First-principles data

Task: estimate the HSE06 result for In3AsSb2 (space group P-3m1) (P-3m1 order with 33% unlike pairs).
Answer: density of states within about 0.4 eV of the Fermi level 0.434 states/eV per atom

Q: What does MACE-MPA-0 (machine-learned potential) give for MoCo5 (space group Cmmm, orthorhombic) (in the FeCo5 lattice)?
A: The shear modulus (Hill average) is 124.8 GPa, the Young's modulus (Hill average) is 320.3 GPa, the Poisson's ratio (Hill average) is 0.283, the longitudinal speed of sound in a polycrystal is 6.516 km/s, the transverse speed of sound in a polycrystal is 3.585 km/s and the elastic Debye temperature is 532.8 K.

Q: What does PBEsol give for VW2AlC2 (space group P63/mmc, hexagonal)?
A: The density of states within about 0.4 eV of the Fermi level is 0.677 states/eV per atom.

Task: estimate the PBEsol result for GaBSbAs (space group Pmm2).
Answer: volume 20 Å³ per atom

Task: estimate the HISS result for MoNiAg2Al6 (space group Amm2) (at 6 GPa).
Answer: volume 14 Å³ per atom

Task: estimate the PBEsol result for Cs2KHSe2O8 (space group C2/m, monoclinic).
Answer: volume 18 Å³ per atom

Q: What does HSEsol give for Ni3Cu (space group Pmm2, orthorhombic)?
A: The computed band gap is 0.0 eV.

Task: estimate the WC result for cubic CaVO3 (space group Pm-3m, cubic) (in the SrVO3 lattice) (remark: doubtful: the k-mesh, or the interpolation on it, may be too coarse).
Answer: net moment 0.1 μB per atom

Task: estimate the vdW-DF2 result for ordered InSe1.25S0.75 (space group Cm, monoclinic) (Cm site ordering, fraction of unlike pairs = 33%) (remark: doubtful: it includes the strain energy of another functional's geometry).
Answer: energy relative to the Cm order with 44% unlike pairs -0.055 meV/atom

Q: What does HSE06 give for MoSbF6 (space group R-3)?
A: The net moment is 0.4 μB per atom.

Q: What does r²SCAN give for In6GaBi (space group P4/mmm, tetragonal) (-3% isotropic strain within the (100) plane)?
A: The lattice constant c is 8.662 Å, the density is 7.584 g/cm³, the mean distance to the nearest neighbour is 3.156 Å, the shortest distance from Ga to its first shell of neighbours is 3.079 Å, the longest distance from Ga to its first shell of neighbours is 3.506 Å and the strain normal to the (100) plane is 7.099 %.

Q: What does HSE06 give for La3CuN3 (space group P4/mmm, tetragonal)?
A: The volume is 18 Å³ per atom.

Q: What does SevenNet-0 (machine-learned potential) give for Fe2Co7Pt3 (space group Cm, monoclinic)?
A: The volume is 12 Å³ per atom.

Task: estimate the r²SCAN result for monoclinic NiWO4.
Answer: mean distance from the Ni site to its 6 nearest neighbours 2.047 Å

Task: estimate the PET-OMat-S (machine-learned potential) result for CaAg2Sn2 (space group I4/mmm, tetragonal).
Answer: bulk modulus 48 GPa

Q: What does AM05 give for Ga2SSe2 (space group C2/m, monoclinic) (in the Sc2SSe2 lattice)?
A: The mean electron mass is 0.41 electron masses.

Q: What does r²SCAN give for Co6CAs2 (space group P-31m) (at 10 GPa)?
A: The net moment is 0.7 μB per atom.

Task: estimate the MACE-MPA-0 (machine-learned potential) result for LaPtAsO (space group P4/nmm, tetragonal).
Answer: volume 18 Å³ per atom

Task: estimate the HSE06 result for Ta4Ni3 (space group P6/mmm).
Answer: lowest optical phonon at the zone centre (negative if imaginary) 95.81 cm⁻¹

Task: estimate the SOGGA result for Cu4SnO5 (space group I4/m).
Answer: density of states within about 0.2 eV of the Fermi level 0.513 states/eV per atom

Q: What does PBEsol+DMFT give for CrPb4S2Te3 (space group I4mm, tetragonal)?
A: The largest lasting moment of a d shell in the paramagnet is 4.195 μB and the largest instantaneous moment of a d shell is 4.294 μB.

Task: estimate the GW (G0W0 from HSE06) result for F (space group P21/c, monoclinic).
Answer: computed smallest direct gap 11.26 eV

Task: estimate the PBEsol result for ordered MgMnS1.5Se0.5 (space group Cm, monoclinic) ([001] axis strained uniaxially by +2%).
Answer: mean electron mass 1.39 electron masses

Task: estimate the LDA result for ZrCd2Sb (space group I-4m2, tetragonal) (remark: doubtful: it includes the strain energy of another functional's geometry).
Answer: energy of formation -0.2 eV per atom

Task: estimate the PET-MAD-S 1.6 (machine-learned potential) result for Mo (-1.5% isotropic strain within the (111) plane).
Answer: volume 16 Å³ per atom
As measured, unstrained Mo (Im-3m) has a volume of 15.57 Å³/atom (diffraction).

Q: What does r2SCAN+D3(BJ) give for CaSn2Zn3O6 (space group P4mm)?
A: The density of states within about 0.4 eV of the Fermi level is 0.028 states/eV per atom.

Task: estimate the TASK result for AgCd2InSe4 (space group Cm, monoclinic) (remark: doubtful).
Answer: hole mass (harmonic mean over directions) 0.423 m_e

Task: estimate the HSE06 result for InAl3N3Sb (space group Cm, monoclinic).
Answer: computed band gap 0.0 eV

Task: estimate the LDA result for MgZrTe2 (space group P63/mmc, hexagonal) (pressurized to 2 GPa) (remark: doubtful: the gap is so narrow that the bands may be inverted).
Answer: hole mass (harmonic mean over directions) 0.849 m_e

Task: estimate the r2SCAN+SOC result for Ni (space group Fm-3m).
Answer: density of states within about 0.2 eV of the Fermi level 1.292 states/eV per atom, largest spin moment on one atom 0.734 μB and largest orbital moment on one atom, in size 0.049 μB
In experiments on it, the ordered moment is 0.62 μB (for Ni, neutron scattering).

Task: estimate the r²SCAN result for Cr8Ru (space group I4/mmm, tetragonal).
Answer: density of states within about 0.2 eV of the Fermi level 0.883 states/eV per atom

Q: What does rVV10 give for C5H5I3GaN (space group P21/c, monoclinic) (remark: without LO-TO splitting)?
A: The top optical phonon is 3116 cm⁻¹.